Experiment gives ZnO (P63mc) a volume of 11.90 Å³/atom (293 K, diffraction). Within hybrid DFT (HSE06), wurtzite zinc(II) oxide (P63mc, hexagonal) is found to have a volume of 11.9 Å³ per atom. Experiment gives TiSe2 (P-3m1) a volume of 21.60 Å³/atom (diffraction). 1T-titanium diselenide (P-3m1, trigonal) was studied in r2SCAN+D4, where its volume equals 22.3 Å³ per atom. Within DFT (r2SCAN), PtAsP (P213, cubic) is found to have a volume of 16.8 Å³ per atom. In experiments on BN (F-43m), the volume is 5.91 Å³/atom (diffraction). boron nitride (Amm2, orthorhombic) was studied in DFT (r2SCAN), where its volume equals 24.4 Å³ per atom. Within DFT (r2SCAN), the nickel tantalum vanadium oxide NiTaVO6 (C2/m, monoclinic) is found to have a volume of 10.7 Å³ per atom. intermetallic Mg5In (Cmcm, orthorhombic) was studied in optB86b-vdW, where its volume equals 22.8 Å³ per atom. Within optB86b-vdW, RuNOF3 (Aea2, orthorhombic) is found to have a volume of 13.6 Å³ per atom. magnesium fluorosilicate (P312, trigonal) was studied in DFT (r2SCAN), where its volume equals 10.2 Å³ per atom.